According to r²SCAN and r²SCAN+rVV10, rhombohedral TlPrTe2 (R-3m) has a high-frequency dielectric constant ε_∞ of 9.08, an ionic dielectric constant of 11.4, a refractive index (RI) of 3.01, a double refraction of 0.000, a normal-incidence reflectivity from ε_∞ of 0.252 and a clamped-ion polarisability of 25.3 Å³ per formula unit.

According to HSE06, tetragonal AgIn5S8 (P-42m) has a high-frequency dielectric constant ε_∞ of 5.55, a refractive index (RI) of 2.36, a double refraction of 0.009, a normal-incidence reflectivity from ε_∞ of 0.163 and a clamped-ion polarisability of 50.6 Å³ per formula unit.

According to HSE06, orthorhombic CdVO3Cl (Pnma) has a high-frequency dielectric constant ε_∞ of 3.75, a refractive index (RI) of 1.94, a double refraction of 0.083, a normal-incidence reflectivity from ε_∞ of 0.102 and a clamped-ion polarisability of 11.3 Å³ per formula unit.

At the HSE06 level, triclinic MgV5O10 (P1) shows a high-frequency dielectric constant ε_∞ of 5.52, a refractive index (RI) of 2.35, a double refraction of 0.412, a normal-incidence reflectivity from ε_∞ of 0.162 and a clamped-ion polarisability of 25.1 Å³ per formula unit.

According to HSE06, CaSiN2 (I-42d) has a high-frequency dielectric constant ε_∞ of 4.45, a refractive index (RI) of 2.11, a double refraction of 0.024, a normal-incidence reflectivity from ε_∞ of 0.127 and a clamped-ion polarisability of 6.12 Å³ per formula unit.

At the r2SCAN level, monoclinic ScVO2(SeO3)2 (P2_1/c) shows a high-frequency dielectric constant ε_∞ of 3.89, an ionic dielectric constant of 8.38, a refractive index (RI) of 1.97, a double refraction of 0.100, a normal-incidence reflectivity from ε_∞ of 0.107 and a clamped-ion polarisability of 19.1 Å³ per formula unit.

According to r2SCAN, trigonal ZrSn2O6 (P-31m) has a high-frequency dielectric constant ε_∞ of 4.33, an ionic dielectric constant of 13.6, a refractive index (RI) of 2.08, a double refraction of 0.057, a normal-incidence reflectivity from ε_∞ of 0.123 and a clamped-ion polarisability of 13.8 Å³ per formula unit.

According to r²SCAN and r²SCAN+rVV10, triclinic SiAsS (P-1) has a high-frequency dielectric constant ε_∞ of 6.69, an ionic dielectric constant of 1.44, a refractive index (RI) of 2.59, a double refraction of 0.602, a normal-incidence reflectivity from ε_∞ of 0.196 and a clamped-ion polarisability of 10.9 Å³ per formula unit.

According to HSE06, Pr3WO6Cl3 (P63/m) has a high-frequency dielectric constant ε_∞ of 4.28, a refractive index (RI) of 2.07, a double refraction of 0.087, a normal-incidence reflectivity from ε_∞ of 0.121 and a clamped-ion polarisability of 25.6 Å³ per formula unit.

At the HSE06 level, CaMgGe2O6 (C2/c) shows a high-frequency dielectric constant ε_∞ of 3.08, a refractive index (RI) of 1.76, a double refraction of 0.036, a normal-incidence reflectivity from ε_∞ of 0.075 and a clamped-ion polarisability of 11.6 Å³ per formula unit.

According to HSE06, orthorhombic Ba2CdTe3 (Pnma) has a high-frequency dielectric constant ε_∞ of 6.34, a refractive index (RI) of 2.52, a double refraction of 0.026, a normal-incidence reflectivity from ε_∞ of 0.186 and a clamped-ion polarisability of 34.3 Å³ per formula unit.

According to r2SCAN, orthorhombic PZT 20/80 (Cmm2) has a high-frequency dielectric constant ε_∞ of 5.92, an ionic dielectric constant of 52.3, a refractive index (RI) of 2.43, a double refraction of 0.071, a normal-incidence reflectivity from ε_∞ of 0.174 and a clamped-ion polarisability of 49.6 Å³ per formula unit. When PbZr0.2Ti0.8O3 (alloy, P4mm) is measured, the refractive index is 2.607 (film, at 633 nm, prism coupling).

According to HSE06, monoclinic yttrium digermanate (C2/m) has a high-frequency dielectric constant ε_∞ of 3.13, a refractive index (RI) of 1.77, a double refraction of 0.042, a normal-incidence reflectivity from ε_∞ of 0.077 and a clamped-ion polarisability of 15.4 Å³ per formula unit. In experiments on Y2Ge2O7 (P41212), the refractive index is 1.84.

According to r2SCAN, Li6Sr3Ta2O11 (Pmma) has a high-frequency dielectric constant ε_∞ of 3.46, an ionic dielectric constant of 10.4, a refractive index (RI) of 1.86, a double refraction of 0.033, a normal-incidence reflectivity from ε_∞ of 0.090 and a clamped-ion polarisability of 27.5 Å³ per formula unit.

According to HSE06, BaCaPtO3 (C2/m) has a high-frequency dielectric constant ε_∞ of 5.03, a refractive index (RI) of 2.24, a double refraction of 0.194, a normal-incidence reflectivity from ε_∞ of 0.147 and a clamped-ion polarisability of 12.7 Å³ per formula unit.

At the r2SCAN level, monoclinic Bi2MgO4 (C2/m) shows a high-frequency dielectric constant ε_∞ of 4.85, an ionic dielectric constant of 22.7, a refractive index (RI) of 2.20, a double refraction of 0.332, a normal-incidence reflectivity from ε_∞ of 0.141 and a clamped-ion polarisability of 14.1 Å³ per formula unit.

According to r²SCAN+U and HSE06, monoclinic MgCrO(PO4) (C2/c) (remark: has imaginary modes) has a high-frequency dielectric constant ε_∞ of 3.18, a refractive index (RI) of 1.78, a double refraction of 0.151, a normal-incidence reflectivity from ε_∞ of 0.079, a clamped-ion polarisability of 8.97 Å³ per formula unit and a maximum polar-mode LO frequency ω_LO of 1149 1/cm.

At the HSE06 level, AgAl3As2Se2 (P-4m2) shows a high-frequency dielectric constant ε_∞ of 6.87, a refractive index (RI) of 2.62, a double refraction of 0.008, a normal-incidence reflectivity from ε_∞ of 0.200 and a clamped-ion polarisability of 30.1 Å³ per formula unit.

According to HSE06, monoclinic Ca2MnTaO6 (P2_1/m) has a high-frequency dielectric constant ε_∞ of 4.52, a refractive index (RI) of 2.13, a double refraction of 0.159, a normal-incidence reflectivity from ε_∞ of 0.130 and a clamped-ion polarisability of 15.2 Å³ per formula unit.

According to r2SCAN, pseudowollastonite-type barium metagermanate (C2/c) has a high-frequency dielectric constant ε_∞ of 2.91, an ionic dielectric constant of 5.37, a refractive index (RI) of 1.70, a double refraction of 0.061, a normal-incidence reflectivity from ε_∞ of 0.068 and a clamped-ion polarisability of 8.48 Å³ per formula unit. In the lab, BaGeO3 (hexagonal) shows a refractive index of 1.678 (at 589 nm, least principal value).

At the r2SCAN level, Sr3Y2Ge3O12 (Ia-3d) shows a high-frequency dielectric constant ε_∞ of 3.36, an ionic dielectric constant of 7.17, a refractive index (RI) of 1.83, a double refraction of 0.000, a normal-incidence reflectivity from ε_∞ of 0.086 and a clamped-ion polarisability of 29.6 Å³ per formula unit.

According to r2SCAN, rhombohedral caesium cadmium nitrite (R3) has a high-frequency dielectric constant ε_∞ of 2.87, an ionic dielectric constant of 3.27, a refractive index (RI) of 1.69, a double refraction of 0.006, a normal-incidence reflectivity from ε_∞ of 0.066 and a clamped-ion polarisability of 14.9 Å³ per formula unit.

At the r²SCAN and r²SCAN+rVV10 level, γ-SeO2 (Pmc21) shows a high-frequency dielectric constant ε_∞ of 3.98, an ionic dielectric constant of 6.27, a refractive index (RI) of 1.99, a double refraction of 0.334, a normal-incidence reflectivity from ε_∞ of 0.110 and a clamped-ion polarisability of 4.96 Å³ per formula unit. Experiment gives SeO2 (P42/mbc) a refractive index of 1.76 (at 589 nm) and a size of the birefringence of 0.03 (at 589 nm).

At the r2SCAN level, cubic Ag4(SO4)Te (P2_13) shows a high-frequency dielectric constant ε_∞ of 6.35, an ionic dielectric constant of 5.18, a refractive index (RI) of 2.52, a double refraction of 0.000, a normal-incidence reflectivity from ε_∞ of 0.186 and a clamped-ion polarisability of 25.5 Å³ per formula unit.